Computed values

compound & symmetry & theory & remark & enthalpy of formation [eV/atom] & expt. \\
\hline
Y3TiN4 & Cmmm & DFT (r2SCAN) & - & -1.8 & - \\
Ba2SnO4 & Pbam & MS1 & doubtful: it includes the strain energy of another functional's geometry & -2.4 & - \\
Ca2Cu & I4/mmm & hybrid DFT (HSE06) & doubtful: it includes the strain energy of another functional's geometry & 0.0 & - \\
rubidium tetrachlorochromate(II) & I4/mmm & r2SCAN+rVV10 & - & -2.0 & - \\
Ba2CaTaO6 & C2/m & r2SCAN+D3(BJ)-ATM & - & -3.1 & - \\
InGa2BN4 & R3m & DFT (PBEsol) & doubtful: two programs disagree under PBEsol & -0.2 & - \\
Sr2Pd2FeRuGe4 & C222 & hybrid DFT (HSE06) & doubtful: the cell isn't fully relaxed & -0.6 & - \\
MgHf2C & P6_3/mmc & revTPSS & - & -0.6 & - \\
In4Ga3N2As5 & R3m & DFT (PBEsol) & - & 0.1 & - \\
PtNbSe4 & P2/m & vdW-DF-cx & - & -0.5 & - \\
Ti5V3 & P4/mmm & DFT-LDA & - & 0.1 & - \\
K4H2O2BrCl & Pm & r2SCAN+D3(BJ)-ATM & doubtful: it includes the strain energy of another functional's geometry & -1.8 & - \\
CaSn2O5 & C2/c & MS1 & - & -2.0 & - \\
ZrTa5C6 & P-3m1 & PET-OMat-S (machine-learned potential) & - & -0.7 & - \\
Ba2CuAgC & P4/mmm & MACE-MPA-0 (machine-learned potential) & - & 0.2 & - \\
Ba2Bi2O2Se3 & C2/m & SevenNet-l3i5 (machine-learned potential) & - & -1.5 & - \\
ordered W0.5Mo0.5Si1.75Ge0.25 & I4mm & DFT (PBEsol) & - & -0.5 & - \\
RbNaTeBr6 & P312 & DFT-LDA & doubtful: it relaxed to a cell whose proportions differ from the given one's by over 8% & -1.2 & - \\
CoAg2SnTe4 & I-42m & SevenNet-l3i5 (machine-learned potential) & not the ground state & -0.1 & - \\
Mg2ScTaO6 & R3 & DFT (PBEsol) & - & -3.1 & - \\
Pb3HgSe3Te & R3m & r2SCAN+rVV10 & - & -0.5 & - \\
CoNi2 & I4/mmm & DFT-LDA & doubtful: it includes the strain energy of another functional's geometry & 0.0 & - \\
calcium metavanadate & C2/m & hybrid DFT (HSE06) & doubtful: it includes the strain energy of another functional's geometry & -2.7 & formation enthalpy -2329 kJ/mol (298 K, Kubaschewski's thermochemical tables) \\
TaRhCo4 & F-43m & OFR2 & doubtful: it includes the strain energy of another functional's geometry & -0.2 & - \\
Al3InS4Se2 & Cm & vdW-DF3-opt1 & - & -1.0 & - \\
CuMgZnAlTe4 & I-4 & MACE-MPA-0 (machine-learned potential) & - & -0.5 & - \\
Ti2NbSn & Cmcm & DFT (r2SCAN) & - & -0.4 & - \\
ordered Al1.5Ga0.5NAs & Cmm2 & DFT (r2SCAN) & - & -0.6 & - \\
AgGaP2S6 & C2 & HSE06+D3(BJ) & - & -0.5 & - \\
ordered NiGa0.5Al0.5 & P6_3/mmc & rSCAN & - & -0.5 & - \\
ZrWSn2Se3S5 & P1 & DFT (PBEsol) & - & -0.6 & - \\
MgZr3Pt2AuAl2 & Amm2 & DFT-LDA & doubtful: it includes the strain energy of another functional's geometry & -0.8 & - \\